DFT results

* Cs2Ni4Se3S [Amm2, orthorhombic]: optB86b-vdW electronic DOS in a window of about ±0.2 eV centered on the Fermi energy 1.173 states/eV per atom
* Ga4NAs3 [Pmm2, orthorhombic], lattice parameters set to Ga4NP3 values: OFR2 electronic DOS in a window of about ±0.2 eV centered on the Fermi energy 0.030 states/eV per atom
* Mg4Pt3AuGa2 [C2, monoclinic], +3% equibiaxial strain in (001), other strain components zero: WC electronic DOS in a window of about ±0.2 eV centered on the Fermi energy 0.326 states/eV per atom, elastic strain energy 23.50 meV atom⁻¹, average of the two in-plane principal stresses (tension taken as positive) 6.452 GPa
* Ta4Mo [R-3m], +1.5% uniaxial strain along [11-20]: TPSS electronic DOS in a window of about ±0.2 eV centered on the Fermi energy 1.067 states/eV per atom
* anti-NiAs-type NbN, +1.6% [0001] uniaxial strain, lateral dimensions fixed: LDA (VWN) electronic DOS in a window of about ±0.2 eV centered on the Fermi energy 0.214 states/eV per atom, average v_F 4.099 10⁵ m/s
* SrLaCuGa [F-43m, cubic], lattice parameters set to CaLaCuGa values: DFT-HSE06 electronic DOS in a window of about ±0.2 eV centered on the Fermi energy 0.599 states/eV per atom, average v_F 4.866 10⁵ m/s
* MnPd2In [Fm-3m], -1.5% biaxial strain in the (001) plane: DFT (LDA) electronic DOS in a window of about ±0.2 eV centered on the Fermi energy 0.524 states/eV per atom, average v_F 6.010 10⁵ m/s, spin polarization around the Fermi energy -28.03 %, largest single-site spin moment (m_max) 3.663 μB, elastic strain energy 0.766 meV atom⁻¹, average of the two in-plane principal stresses (tension taken as positive) 0.025 GPa; vs observed: unstrained MnPd2In (Fm-3m): ordered moment 4.3 μB (powder, for Mn, neutron diffraction)
* BaMn2Sn2 [I4/mmm, tetragonal], strained +1.5% in shear between [100] and [001]: DFT-PBEsol electronic DOS in a window of about ±0.2 eV centered on the Fermi energy 0.374 states/eV per atom, largest single-site spin moment (m_max) 3.591 μB
* VZrCN [P4/nmm, tetragonal], lattice parameters set to VTiCN values: DFT-PBEsol electronic DOS in a window of about ±0.2 eV centered on the Fermi energy 0.460 states/eV per atom
* SbAlB2P4 [Pm, monoclinic], lattice parameters set to GaAlB2P4 values: GAM electronic DOS in a window of about ±0.2 eV centered on the Fermi energy 0.270 states/eV per atom
* ScPdAg4 [F-43m, cubic]: DFT-HSE06 electronic DOS in a window of about ±0.2 eV centered on the Fermi energy 0.627 states/eV per atom, elastic stiffness coefficient c11 129.6 GPa, elastic stiffness coefficient c12 82.54 GPa, elastic stiffness coefficient c44 -3.39 GPa
* Al5N2P2Sb [R3m, rhombohedral], +2.25% [11-20] uniaxial strain, lateral dimensions fixed: DFT-r2SCAN (remark: doubtful) electronic DOS in a window of about ±0.2 eV centered on the Fermi energy 0.163 states/eV per atom
* Zr2Zn3Si [Pmm2]: DFT-r2SCAN electronic DOS in a window of about ±0.2 eV centered on the Fermi energy 0.411 states/eV per atom
* TaTi3Mo4 [Pmmm, orthorhombic]: AM05 electronic DOS in a window of about ±0.2 eV centered on the Fermi energy 1.510 states/eV per atom
* Mo4CuGa [I422]: DFT-HSE06 electronic DOS in a window of about ±0.2 eV centered on the Fermi energy 0.439 states/eV per atom
* NbTiCN [P-6m2]: DFT-HSE06 electronic DOS in a window of about ±0.2 eV centered on the Fermi energy 0.332 states/eV per atom
* CaPdNiP2 [I-4m2], +3.6% uniaxial strain along [001]: DFT-HSE06 electronic DOS in a window of about ±0.2 eV centered on the Fermi energy 0.338 states/eV per atom, elastic strain energy 11.24 meV atom⁻¹, uniaxial normal stress (compression negative) 6.243 GPa
* MgLuPdAg [F-43m]: WC electronic DOS in a window of about ±0.2 eV centered on the Fermi energy 0.596 states/eV per atom, average v_F 6.746 10⁵ m/s
* YAgSi [P-62m]: LDA (VWN) electronic DOS in a window of about ±0.2 eV centered on the Fermi energy 0.165 states/eV per atom
* Hf4AsSnN2 [P-6m2]: OFR2 electronic DOS in a window of about ±0.2 eV centered on the Fermi energy 0.287 states/eV per atom
* Ni5Al3 [Cmmm], +2% biaxial strain in the (010) plane: DFT-PBEsol electronic DOS in a window of about ±0.2 eV centered on the Fermi energy 0.473 states/eV per atom, elastic strain energy 6.733 meV atom⁻¹, average of the two in-plane principal stresses (tension taken as positive) 4.457 GPa
* Ta2Si [I4/mcm, tetragonal], (001) biaxial strain, ε = -3%: DFT-r2SCAN electronic DOS in a window of about ±0.2 eV centered on the Fermi energy 0.440 states/eV per atom, elastic strain energy 34.74 meV atom⁻¹, average of the two in-plane principal stresses (tension taken as positive) -12.00 GPa
* CdZr3N4 [I4/mmm, tetragonal]: DFT-PBEsol electronic DOS in a window of about ±0.2 eV centered on the Fermi energy 0.259 states/eV per atom, G_Hill 138.0 GPa, E_VRH 346.7 GPa, elastic stiffness coefficient c11 474.9 GPa, elastic stiffness coefficient c12 137.5 GPa, elastic stiffness coefficient c13 121.6 GPa
* TaTi4Al5 [P4/mmm, tetragonal]: DFT-r2SCAN electronic DOS in a window of about ±0.2 eV centered on the Fermi energy 0.716 states/eV per atom